Q: What does rVV10 give for bismuth selenide bromide (space group P63mc, No. 186)?
A: The volume is 32.2 Å³/atom.

Task: estimate the DFT-r2SCAN result for BeAlB (space group F-43m).
Answer: lattice constant a 4.950 Å, density 2.564 g/cm³ and mean distance to the nearest neighbour 2.143 Å
When BeAlB (F-43m) is measured, a = 4.93 Å (MgAgAs type).

Task: estimate the DFT-r2SCAN result for sodium bismuth disulfide (space group R-3m, No. 166).
Answer: computed smallest direct gap 1.950 eV
Experimentally, NaBiS2 (alloy, Fm-3m) has a band gap of 1.4 eV (nanostructure, optical absorption).

Q: What does HISS+SOC give for Ta3In (space group P4/mmm, No. 123) ((100) plane strained biaxially by -1.2%)?
A: The lowest optical phonon at the zone centre (negative if imaginary) is 116.5 cm⁻¹.

Task: estimate the GLLB-SC result for PbMg4Se5 (space group Imm2, No. 44) (remark: doubtful).
Answer: hole mass (harmonic mean over directions) 2.490 m_e

Q: What does DFT-PBEsol give for tantalum monosulfide (space group P-6m2, No. 187)?
A: The elastic constant C13 is 165.6 GPa, the elastic constant C33 is 381.8 GPa, the elastic constant C44 is 124.4 GPa, the Poisson's ratio (Hill average) is 0.297, the longitudinal speed of sound in a polycrystal is 5.465 km/s and the transverse speed of sound in a polycrystal is 2.935 km/s.

Q: What does PBEsol+SOC give for SrPtAs (space group P-6m2, No. 187)?
A: The formation energy is -0.98 eV/atom.

Q: What does DFT-r2SCAN give for ScPt6Zn (space group P4/mmm, No. 123)?
A: The density of states within about 0.2 eV of the Fermi level is 0.734 states/eV per atom.

Q: What does DFT-HSE06 give for Lu2CN2O2 (space group P63/mmc, No. 194)?
A: The computed band gap is 5.17 eV.

Task: estimate the DFT-r2SCAN result for Na2YBiTe3Se (space group Pm) (+1% biaxial strain in the (010) plane) (remark: without LO-TO splitting).
Answer: highest zone-center phonon 181 cm-1

Q: What does DD-r²SCANH give for h-BN (space group P63/mmc) (+4.5% shear strain between [1-100] and [0001])?
A: The computed band gap is 6.70 eV.
In the lab, unstrained BN (hexagonal, P63/mmc) shows a band gap of 6.4 eV (approximate).

Task: estimate the HSE12s+SOC result for LaNi4Al (space group Cmmm, No. 65).
Answer: computed band gap 0.00 eV

Q: What does SevenNet-l3i5+D3(BJ) (machine-learned potential) give for K2CaIBr3 (space group Cm, No. 8)?
A: The shear modulus (Hill average) is 8.98 GPa, the Young's modulus (Hill average) is 23.09 GPa, the highest zone-centre vibration of the computed cell is 195.6 cm⁻¹, the energy of mixing from K2CaBr4 and K2CaI4 in the C2/m structure is -6.227 meV/atom, the Poisson's ratio (Hill average) is 0.285 and the longitudinal speed of sound in a polycrystal is 2.979 km/s.

Q: What does Hartree-Fock give for Ni2SiO4 (space group Fd-3m)?
A: The volume is 9.5 Å³/atom.
Experimentally, Ni2SiO4 (Fd-3m) has a volume of 9.30 Å³/atom (293 K, diffraction).

Q: What does OFR2 give for Cs3Bi3SeS5 (space group Cm, No. 8) (remark: doubtful: it includes the strain energy of another functional's geometry)?
A: The energy of mixing from CsBiSe2 and CsBiS2 in the R3m structure is 1.555 meV/atom.

Q: What does rVV10 give for Ga2Al2Te3Se3 (space group Cm, No. 8)?
A: The electron effective mass is 0.10 m_e.